Compound	Space group	Case	Theory	Volume per atom [Å3/atom]	lab value
tetragonal ordered Mg0.5Cd0.5S	P4/mmm	-	PET-OMat-S (machine-learned potential)	20	-
tetragonal CuAlSiSe4	I-4	+3% biaxial strain in the (001) plane	PBE	24	-
triclinic ordered Sc0.2Ga0.4Al0.4N	P-1	-	PET-OMat-S+D3(BJ) (machine-learned potential)	9	-
wurtzite GaN	P63mc	+1% uniaxial strain along [11-20]	GFN1-xTB (tight binding)	13	unstrained GaN (P63mc): volume 11.52 Å³/atom (diffraction)
hexagonal gallium(II) selenide (GaSe)	P6_3/mmc	started as NiAs type	PBE+D3(BJ)	21	GaSe (P-6m2): volume 24.14 Å³/atom (diffraction)
rhombohedral ordered LiTa0.5Nb0.5O3	R3	R3 order with 60% unlike pairs	LDA	11	-
1T-titanium diselenide	P-3m1	-	LDA	20	volume 21.80 Å³/atom (diffraction)
monoclinic WMo2N3	C2/m	C2/m order with 50% unlike pairs	r2SCAN	10	-
orthorhombic FePtCo6	Cmcm	-	PBEsol	11	-
Mg3SeTe2	P3m1	-	LDA	31	-
tetragonal BTO	-	+0.75% biaxial strain in the (100) plane	PBE	14	unstrained BaTiO3 (P4mm): volume 12.85 Å³/atom (diffraction)
rock-salt HgTe	Fm-3m	-	PBE	29	HgTe (F-43m): volume 33.50 Å³/atom (diffraction)